First-principles data

ZnTe (zinc telluride) (F-43m) (2 GPa) was studied in PBE (remark: without LO-TO splitting), where its highest zone-center phonon equals 182 cm-1. In experiments on ZnTe (zinc blende, F-43m) at ambient pressure, the highest zone-centre phonon is 177 cm⁻¹ (single crystal, 300 K, off-resonance Raman).